Computed values

At the r2SCAN level, Rb2LaNb2O7 (space group No. 63) shows a formation enthalpy of -2.92 eV per atom.
At the r2SCAN+rVV10 level, KBi5S8 (space group No. 8) (remark: with spin-orbit coupling) shows a ΔE vs. competing phases of 62 meV atom⁻¹.
At the r2SCAN level, the (001) surface of Tm5Rh4Ge10 (space group P4/mbm) shows a surface energy per unit area of 1.50 J/m².
According to r2SCAN, for the best-conducting or the mean polarisation, Y4Bi3Te (space group I4/mmm) has a ħω_p of the lowest plasmon (most conductive polarisation or polarisation average) of 0.87 eV.
According to r2SCAN+U, K2CeMnO4 (space group No. 10) has a calculated E_gap of 1.45 eV.
At the r2SCAN level, the (100) facet of Sc3AuO (space group No. 140) shows a surface energy per unit area of 1.57 J/m².
According to r2SCAN+rVV10, two-layer pseudowollastonite (calcium metasilicate) has a formation enthalpy of -3.30 eV per atom. When it is measured, the formation enthalpy is -1628 kJ/mol (298 K, Kubaschewski's thermochemical tables).
According to r2SCAN, Cr3Te2S2 (space group No. 12) has a volume of 21.6 Å³/atom.
At the r2SCAN level, GdFe2Si2 (space group No. 139) shows a bulk modulus K of 126 GPa.
At the r2SCANh level, Al8SbAs7 (space group No. 216) (remark: without LO-TO splitting) shows a top zone-centre optical mode of 398 cm^-1.
According to HSEsol, defect chalcopyrite CdAl2Te4 (space group No. 82) has a volume of 31.8 Å³/atom.
At the r2SCAN level, Sc2IrO6 (space group No. 136) shows a shear modulus of 77 GPa and an E-modulus of 205 GPa.
According to a photodiode's simulation (drift-diffusion, with HSE06's gap and AMSET on r2SCAN's bands), BaGeTeO6 (space group P312) (wavelength: 355, thickness: 2000, diameter: 50, bias: 3, gap: HSE06, bands: semilocal) has a quantum efficiency at a wavelength of 355 nm of 0.00 % and a bandwidth-efficiency product of 0.00 GHz.
According to r2SCAN+rVV10, tetraphosphorus pentasulfide (P4S5) (space group No. 4) has a shear modulus of 8 GPa and an E-modulus of 19 GPa.
According to r2SCAN+rVV10, the (021) surface of La3AgO (space group Cmcm) has a surface energy per unit area of 0.99 J/m².
According to PBEsol, LaMg2Bi2 (space group No. 164) has a shear modulus of 18 GPa and an E-modulus of 47 GPa.